At the rigid-ion Morse (force field) level, ordered SrZr₀.₂₅Ti₀.₇₅O₃ [Pmmm] (at a pressure of 6 GPa) shows a volume of 12.3 Å³/atom.
According to DFT (r2SCAN), ordered W₀.₅Mo₀.₅N [P3̄m1] (biaxially strained by +1% in the (112̄0) plane) has a volume of 10.2 Å³/atom.
At the optB88-vdW level, a freestanding sheet of HfSiTe (hafnium silicon telluride) shows a work function of 4.99 eV.
At the DFT (PBE) level, MgZn2HgSe4 [Pmm2] (+0.5% biaxial strain in the (001) plane) shows a lattice constant a of 4.201 Å, a lattice constant b of 8.374 Å, a lattice constant c of 5.951 Å, a density of 5.326 g/cm³, a mean distance to the nearest neighbour of 2.538 Å and a shortest distance from Mg to its first shell of neighbours of 2.589 Å.
According to HSE06@PBE, SiO2 [Pna21] (-0.8% uniaxial strain along [001]) has a computed smallest direct gap of 7.606 eV. In experiments on unstrained SiO2 (P42/mnm), the optical gap is 8.75 eV (single crystal, 290 K, optical absorption threshold).
According to DFT (r2SCAN), 1T-titanium(IV) selenide (at a pressure of 2 GPa) has a volume of 21.4 Å³/atom. As measured, TiSe2 (P-3m1) at ambient pressure has a volume of 21.60 Å³/atom (diffraction).
At the PBE+D3(BJ) level, Si₂GeO₆ [C222] (biaxially strained by +2% in the (100) plane) (remark: doubtful) shows a hole mass (harmonic mean over directions) of 2.708 m_e.
According to DFT (PBEsol), ordered Sn₀.₅Ge₀.₅O [P4mm] has a hole mass (harmonic mean over directions) of 1.377 m_e.